compound, space group, system, expt., method, computed band gap [eV]
LiIn3As2Se2, P-4m2, -, -, HSE06 hybrid DFT, 1.10
BaCa2Bi2, P-3m1, -, -, HSE06 hybrid DFT, 1.61
RbKS, Pnma, -, -, GW (G0W0 from r2SCAN), 4.30
calcium sulfate, I-4, -, -, HSE06 hybrid DFT, 6.61
LiZnHB2O5, P1, -, -, HSE06 hybrid DFT, 5.91
lead selenate, I4_1/a, -, "PbSeO4 (P21/c): band gap = 4.3 eV (powder, diffuse reflectance)", HSE06 hybrid DFT, 4.46
TaI3Br2, P63/mmc, -, -, optB86b-vdW, 1.79
BaAgTeF, P4/nmm, -, -, r2SCANh, 2.61
KTl2AlF6, Fm-3m, -, -, HSE06 hybrid DFT, 5.86
Cu3AsS4, Pmn21, -, band gap = 1.28 eV (enargite), DFT (PBE), 0.00
Rb2PbCr2O8, R-3m, -, -, r2SCAN meta-GGA, 2.66
Mn2Se3, R-3m, -, -, r2SCAN meta-GGA, 0.00
BBO, Pbcn, -, BaB2O4 (R3c): optical gap = 6.43 eV, DD-r2SCANH with spin-orbit coupling, 8.54
CsYHgO3, Cmcm, start: HSE06, -, GW (G0W0 from HSE06), 4.59
LiNbO3-type LiReO3, -, -, -, r2SCAN meta-GGA, 0.00
Sr2Ga2B2O5(BO3)2, C2, -, -, HSE06 hybrid DFT, 5.91